Computed values

crystal	symmetry	case	experimental value	functional	remark	result
ordered Mg0.25Hg0.75Se0.25Te0.75	R3m, #160	(0001)-plane biaxial strain: -1.6%	-	DFT (r2SCAN)	-	computed band gap 0.00 eV
NbCoSi	F-43m, #216	-	-	DFT-PBEsol	-	hole mass (harmonic mean over directions) 0.549 m_e; shear modulus (Hill average) 115.0 GPa; Young's modulus (Hill average) 291.7 GPa; elastic constant C11 363.7 GPa; elastic constant C12 132.4 GPa
rock-salt gallium nitride	Fm-3m, #225	(110)-plane biaxial strain: +3%	-	DFT (r2SCAN)	-	energy relative to the unstrained cell 28.42 meV/atom; mean in-plane stress, positive in tension 15.42 GPa
aluminum telluride	Imm2, #44	-	-	DFT (r2SCAN)	without LO-TO splitting	top optical phonon 353 cm-1
ZrHf2SSe5	P3m1	-	-	r2SCAN+rVV10	without LO-TO splitting	top optical phonon 319 cm-1
Al4NAs2Sb	I-4, #82	at the lattice parameters of Ga4NAs2Sb	-	DFT (r2SCAN)	-	computed band gap 0.42 eV
HfPt3S8	P-3m1	-3% biaxial strain in the (0001) plane	-	rVV10	-	lowest optical phonon at the zone centre (negative if imaginary) 20.67 cm⁻¹
Ge2SO3	P21, #4	-	-	DFT-PBEsol	-	bulk modulus 23 GPa
MgYCu2	P4/mmm	-	-	DFT-PBEsol	without LO-TO splitting	top optical phonon 253 cm-1
Cs3Ag2Cl2Br3	I4/mmm, #139	uniaxial ε_[110] = +2%, ε⊥ = 0	-	rev-vdW-DF2	-	energy relative to the unstrained cell 1.702 meV/atom; uniaxial stress, positive in tension 0.704 GPa
Ca2MgGa3	R-3m	-	-	DFT (r2SCAN)	-	volume 21.7 Å³/atom
AuGeSb	P213	-	-	DFT (r2SCAN)	-	computed band gap 0.00 eV
ordered In0.75Al0.25N	R3m, #160	-	-	DFT-PBEsol	-	volume 14.2 Å³/atom
Cu3Pt	Pm-3m	-	formation enthalpy = -0.1119 eV/atom (powder, direct synthesis calorimetry)	RPA@r2SCAN	-	energy of formation -0.17 eV/atom
hexagonal tungsten carbide	P-6m2, #187	(11-20)-plane biaxial strain: -3%	-	OFR2	-	density of states within about 0.2 eV of the Fermi level 0.147 states/eV per atom; energy relative to the unstrained cell 56.09 meV/atom; mean in-plane stress, positive in tension -29.23 GPa
TaPt8	I4/mmm, #139	+1.6% uniaxial deformation along [100]	-	HSE12	-	computed band gap 0.00 eV